| compound | symmetry | case | theory | remark | mean atomic volume [A^3/atom] | observed |
|---|---|---|---|---|---|---|
| anatase TiO2 | I41/amd | - | vdW-DF-cx | - | 11.4 | volume = 12.01 Å³/atom (diffraction) |
| yttrium platinum phosphide (YPt3P) | P4mm | - | HSEsol | - | 16.8 | - |
| Si6GeCSn4 | C2 | (001) biaxial strain, ε = -1.2% | HSE06 hybrid DFT | - | 22.2 | - |
| intermetallic CrMoPd8 | P4/m | - | r²SCAN+rVV10 | not the ground state | 14.6 | - |
| NaPbSeCl | R3m | - | PET-OMat-S (machine-learned potential) | - | 28.4 | - |
| intermetallic SrAgIn2 | R3m | - | r2SCAN meta-GGA | - | 28.7 | - |
| intermetallic NiAu2Ag | Cm | - | MACE-MPA-0 (machine-learned potential) | - | 16.3 | - |
| niobium vanadium oxide (NbV3O10) | Pm | - | r²SCAN+D3(BJ) | - | 11.6 | - |
| intermetallic Hf2ZrRh | P4/mmm | +1.6% [110] uniaxial strain | DFT (PBEsol) | - | 19.3 | - |
| intermetallic W4Rh | I4/m | - | HSE06 hybrid DFT | - | 15.5 | - |
| barium rhodium antimonide (BaRh2Sb) | R-3m | - | r2SCAN meta-GGA | - | 24.7 | - |
| KRb3I4Br2Cl2 | P1 | - | DFT (PBEsol) | - | 41.3 | - |
| hafnium zirconium niobium nitride (Hf2ZrNbN4) | P4mm | - | PET-OMat-S (machine-learned potential) | - | 11.7 | - |
| ordered NiSn1.25Ge0.75 | P-43m | - | HISS | - | 17.9 | - |
| Cd2Zn2SSe3 | P3m1 | - | r2SCAN meta-GGA | - | 24.9 | - |
| intermetallic ZrNi6Al | P4/mmm | - | TM | - | 11.8 | - |
| NiFBr | P21/m | - | BEEF-vdW | - | 19.8 | - |
| intermetallic VNi5 | P4/mmm | - | r2SCAN meta-GGA | - | 10.9 | - |
| ordered GaP0.6As0.4 | Imm2 | - | r2SCAN meta-GGA | - | 21.2 | - |
| Ga4N2PAs | I-42m | - | r2SCAN meta-GGA | - | 15.9 | - |
| intermetallic Ru2Al3 | I4/mmm | +1% [100] uniaxial strain | r2SCAN meta-GGA | - | 13.6 | - |
| molybdenum silicide (MoSi) | Cmcm | - | revTPSS | - | 13.9 | - |
| rubidium gold fluoride (RbAuF6) | R-3m | - | DFT (PBEsol) | - | 16.9 | - |
| barium calcium zinc germanide (BaCaZn2Ge2) | P-3m1 | - | r2SCAN meta-GGA | - | 24.4 | - |